## Ba$_2$O(O$_2$) (space group I4$_1$/amd, No. 141)
r2SCAN meta-GGA results
cell volume per atom: 18.6 Å³ per atom

## In$_2$WN$_2$ (space group P6$_3$/mmc, No. 194)
r²SCAN+rVV10 results
cell volume per atom: 15.2 Å³ per atom

## H6ThY3 (space group R-3m)
r²SCANh results
cell volume per atom: 14.1 Å³ per atom

## Ba2CoAs2 (space group Ibam)
r2SCAN meta-GGA results
cell volume per atom: 29.9 Å³ per atom

## LiMnOs3 (space group C2/m)
r2SCAN meta-GGA results
cell volume per atom: 14.5 Å³ per atom

## Sr2MgIn2N4 (space group P21/m)
r2SCAN meta-GGA results
cell volume per atom: 16.4 Å³ per atom

## MnRh$_3$Sb$_4$ (space group Aem2, No. 39)
r²SCAN+rVV10 results
cell volume per atom: 19.2 Å³ per atom

## SrScF$_5$ (space group C2/c, No. 15)
r2SCAN meta-GGA results
cell volume per atom: 12.2 Å³ per atom

## BaGa$_2$TiO$_6$ (space group C2/c, No. 15)
r2SCAN meta-GGA results
cell volume per atom: 13.3 Å³ per atom

## Bi2CoMnO6 (space group R3)
r²SCANh results
cell volume per atom: 11.9 Å³ per atom

## VWC$_2$ (space group P6$_3$/mmc, No. 194)
r2SCAN meta-GGA results
cell volume per atom: 9.7 Å³ per atom

## γ-orthorhombic elemental boron
r2SCAN meta-GGA results
cell volume per atom: 7.0 Å³ per atom
experiment: B (R-3m): volume = 7.87 Å³/atom (diffraction)

## Ag$_4$Se (space group P2$_1$, No. 4)
r²SCAN+rVV10 results
cell volume per atom: 18.7 Å³ per atom

## BiNi$_2$AlO$_6$ (space group Pnma, No. 62)
r²SCAN+U+rVV10 results
cell volume per atom: 11.2 Å³ per atom

## Mn$_2$FeRuO$_6$ (space group Ibca, No. 73)
r²SCAN+U results
cell volume per atom: 10.8 Å³ per atom

## ZnSc2Se4 (space group Fd-3m)
r²SCAN+rVV10 results
cell volume per atom: 23.5 Å³ per atom

## Ga2PdTe5Zn (space group Pnc2)
r²SCAN+rVV10 results
cell volume per atom: 29.1 Å³ per atom

## Sr$_5$La$_3$Ga$_2$V$_6$O$_{24}$ (space group Cm, No. 8)
DFT (PBEsol) results
cell volume per atom: 11.3 Å³ per atom

## MnSb$_2$Se$_5$ (space group P6$_3$/mmc, No. 194)
r²SCAN+rVV10 results
cell volume per atom: 25.6 Å³ per atom

## ScPtGa (space group Pnma, No. 62)
r2SCAN meta-GGA results
cell volume per atom: 17.3 Å³ per atom

## BaAl2Sb2O7 (space group R32)
r2SCAN meta-GGA results
cell volume per atom: 17.2 Å³ per atom

## Nb3InBi (space group I4/mmm)
r²SCAN+rVV10 results
cell volume per atom: 20.3 Å³ per atom

## MgB$_2$C$_2$ (space group Pbcn, No. 60)
r²SCAN+rVV10 results
cell volume per atom: 9.4 Å³ per atom

## Ba$_2$MnF$_7$ (space group I4cm, No. 108)
r²SCAN+U results
cell volume per atom: 15.6 Å³ per atom

## MnSnAs2 (space group I-42d)
r²SCAN+rVV10 results
cell volume per atom: 26.0 Å³ per atom

## Fe$_2$W$_2$O$_9$ (space group R$\bar{3}$c, No. 167)
r2SCAN meta-GGA results
cell volume per atom: 10.8 Å³ per atom

## Ba$_2$SrAl$_2$N$_4$ (space group Pnn2, No. 34)
r2SCAN meta-GGA results
cell volume per atom: 17.1 Å³ per atom

## Ir2SnGe (space group Pmmn)
r2SCAN meta-GGA results
cell volume per atom: 17.5 Å³ per atom

## ScSnSbS$_5$ (space group P2$_1$/m, No. 11)
r²SCAN+rVV10 results
cell volume per atom: 23.7 Å³ per atom

## MnTcO$_3$ (space group R3c, No. 161)
HSE06 hybrid DFT results
cell volume per atom: 10.9 Å³ per atom

## FeSc$_2$RuTe$_6$ (space group R$\bar{3}$, No. 148)
r²SCAN+rVV10 results
cell volume per atom: 25.8 Å³ per atom

## NiAs-type CuSn
r2SCAN meta-GGA results
cell volume per atom: 18.6 Å³ per atom
experiment: volume = 19.33 Å³/atom (diffraction)